DFT results

- CaPbHfZrO6 in Cm: DFT-PBEsol reciprocal of the direction-averaged inverse hole effective mass 1.750 m₀, highest zone-center phonon frequency of the computed cell 779.2 cm-1
- 4H hexagonal Ag, +2% isotropic strain within the (0001) plane: r2SCAN-L atomic volume 18.2 Å³ per atom [lab value: unstrained Ag (P63/mmc): volume = 18.04 Å³/atom (diffraction)]
- Zn5SSe4 in R3m, +1.2% isotropic strain within the (11-20) plane: DFT-PBEsol (remark: doubtful) relative permittivity εr (electronic contribution, averaged over directions) 7.205, static refractive index n(0) averaged over directions 2.684
- PtTe2 in P-3m1: DFT-r2SCAN atomic volume 26.1 Å³ per atom [lab value: volume = 24.43 Å³/atom (diffraction)]
- GaAlB2Sb4 in Amm2: DFT-PBEsol lowest optical-branch frequency at the BZ center (negative for an imaginary mode) 49.02 cm-1
- SrZnB2O5 in C2: RPA@r2SCAN formation energy -2.67 eV/atom
- HfSn2O6 in P-31m, uniaxial strain ε = +2.4% along [0001]: N12 strain-induced change in total energy 3.228 meV per atom, uniaxial normal stress (compression negative) 3.901 GPa
- Cu4SnSb in R-3m: DFT-PBEsol (remark: without LO-TO splitting) ω_max(Γ) 234 cm-1
- Cs2AuF in R-3m: DFT-PBEsol θD^el 106.2 K
- Ba4Te3S in Pm-3m: DFT-PBEsol highest zone-center phonon frequency of the computed cell 119.0 cm-1, ΔE_mix vs. Fm-3m BaTe and Fm-3m BaS 61.00 meV per atom
- V2MoRh in P4/mmm: DFT-HSE06 electronic density of states near the Fermi level (within about 0.2 eV) 0.874 states/eV per atom, Fermi velocity averaged over the Fermi surface 3.646 10⁵ m/s
- GdAg2Si2 in I4/mmm: DFT-r2SCAN computed band gap 0.00 eV
- KSeO4 in P-1: DFT (LDA) electron effective mass m* 1.32 m₀
- CoAu2CuSn2 in Immm, uniaxial strain ε = -0.75% along [100]: PET-OMat-S (machine-learned potential) (remark: not the ground state; without LO-TO splitting) ω_max(Γ) 186 cm-1
- NaPt2Se3 in R-3m: DFT-PBEsol bulk modulus B0 35 GPa
- GaAgTe4 in P2/m, external pressure of 1 GPa: DFT-PBEsol atomic volume 25.5 Å³ per atom